formula & space group & case & method & calculated band gap [eV] & lab value \\
\hline
full-Heusler TiNi2Sn (110) & - & t_film = 8.5 Å & HSE & 0.0 & bulk TiNi2Sn (Heusler, Fm-3m): band gap = 0 eV (a metal, no gap) \\
LaPtGeN & P4/nmm & - & TM & 0.0 & - \\
Sc3SeS2 (001) & Immm & t_film = 16.7 Å & MS-B86bl & 0.0 & - \\
Ti3SnO & Cmcm & - & rSCAN & 0.0 & - \\
Sc2RuCo (110) & Fm-3m & t_film = 6.6 Å & HSE12s & 0.0 & - \\
rocksalt yttrium monoselenide & - & - & r²SCAN & 0.0 & band gap = 0 eV (a metal, no gap) \\
Zr2MnRh (110) & P4/mmm & t_film = 4.5 Å & HSE & 0.0 & - \\
Zr3SnO8 & Immm & - & r²SCAN & 3.2 & - \\
K4HClBr2 & P2/m & - & MS1 & 4.6 & - \\
BaCuGe3 & Fmm2 & - & r²SCAN & 0.0 & - \\
orthorhombic silver gallium selenide & - & - & LAK & 1.3 & AgGaSe2 (Pna21): band gap = 1.83 eV (nanostructure, UV-vis absorption edge extrapolation) \\
Ga3NPSb & Cm & (010) surface, 7.5 Å film & HISS & 2.3 & - \\
CaZnSbH & R-3m & (11-20) surface, 6.5 Å film & TM & 0.7 & - \\
Y3Sc3RhPbSi & P-6 & - & optPBE-vdW & 0.0 & - \\
barium trisulfide (100) & Aea2 & t_film = 10.3 Å & HISS+SOC & 2.6 & BaS3 (P-421m): optical gap = 2.6 eV (give or take 0.1, at room temperature, from a Tauc plot of transmittance, on a polycrystalline film) \\
CaPdGa2Si & C2 & - & GGA-PBEsol & 0.0 & - \\